DFT results

Formula & Symmetry & System & Theory & Remark & Theoretical minimum direct band gap [eV] & experiment \\
\hline
W$_4$Se$_7$S & Cm & -3% biaxial strain in the (001) plane & PBE0@PBE & - & 2.261 & - \\
KHfAsCl$_2$ & P$\bar{6}$m2 & - & PBE & - & 1.017 & - \\
In$_4$SeS$_3$ & P$\bar{3}$m1 & - & HSE06@PBE & - & 1.436 & - \\
WMoO6 & Amm2 & -2% biaxial strain in the (001) plane & PBEsol & - & 1.609 & - \\
In$_7$P$_5$As$_2$ & R3m & - & PBE+D3(BJ) & doubtful: the gap is so narrow that the bands may be crossed or inverted & 0.035 & - \\
HfZrGe2O8 & I-4 & - & r2SCAN & - & 4.832 & - \\
β-silicon nitride & P6$_3$/m & +1.5% shear strain between [11-20] and [1-100] & PBE+D3 & - & 4.292 & unstrained Si3N4 (c (cubic), Fd-3m): band gap = 4.8 eV \\
beta-HGaO2 & Pmn21 & +2% biaxial strain in the (001) plane & GW (G0W0@PBEsol) & - & 5.053 & HGaO2 (Pnma): band gap = 4.9 eV (nanostructure, UV-vis absorption) \\
SnGeN$_2$ & Ima2 & +3% biaxial strain in the (010) plane & PBE & - & 1.677 & - \\
Hg$_3$Zn$_3$S$_5$Se & P3m1 & - & HSE06@PBE & - & 1.353 & - \\
SnSi$_5$Ge$_6$ & Pm & -0.8% uniaxial strain along [100] & GLLB-SC & - & 0.600 & - \\
SnGaSbSe$_4$ & - & sheet & WC & - & 0.618 & - \\